First-principles data

At the PET-OMAD-S (machine-learned potential) level, HgMgSnSe<sub>2</sub>S<sub>2</sub> (C2, monoclinic) shows a polycrystalline shear modulus in the Voigt-Reuss-Hill approximation of 13.56 GPa and an aggregate Young's modulus Y (VRH) of 34.74 GPa.
Measurements on LaH2 (Fm-3m) find a formation enthalpy of -48.3 kcal/mol (298 K). At the PBE level, cubic LaH<sub>2</sub> (remark: doubtful: it includes the strain energy of another functional's geometry) shows a ΔH<sub>f</sub> of -0.60 eV/atom.
At the PBE level, ordered Mg<sub>2</sub>Ge<sub>0.5</sub>Si<sub>0.5</sub>O<sub>4</sub> (C2/m, monoclinic) (remark: without LO-TO splitting) shows a highest Γ-point phonon frequency of 704 cm^-1.
According to MACE-MPA-0 (machine-learned potential), VO2(B) (C2/m) (-1% biaxial strain in the (100) plane) has an elastic strain energy of 1.589 meV atom⁻¹ and a mean in-plane stress σ<sub>∥</sub> (positive = tensile) of -2.116 GPa.
In the lab, PbSe (Fm-3m) shows a volume of 28.67 Å³/atom (298 K, diffraction). At the r2SCAN+rVV10 level, rock-salt PbSe (Fm-3m) shows a mean atomic volume of 28.8 Å³/atom.
According to PBEsol, Pb<sub>2</sub>P<sub>2</sub>S<sub>7</sub> (C2, monoclinic) has a mean atomic volume of 23.9 Å³/atom.
According to r2SCAN, RbN<sub>2</sub> (rubidium nitride) (I4/mmm, tetragonal) (+0.75% (100) biaxial strain) has a minimum optical phonon frequency ω<sub>min</sub> at the Γ point (imaginary modes negative) of 171.8 cm^-1.
According to MACE-MPA-0 (machine-learned potential), ordered CdSe<sub>0.2</sub>Te<sub>0.8</sub> (R3m, rhombohedral) has a mean atomic volume of 35.5 Å³/atom.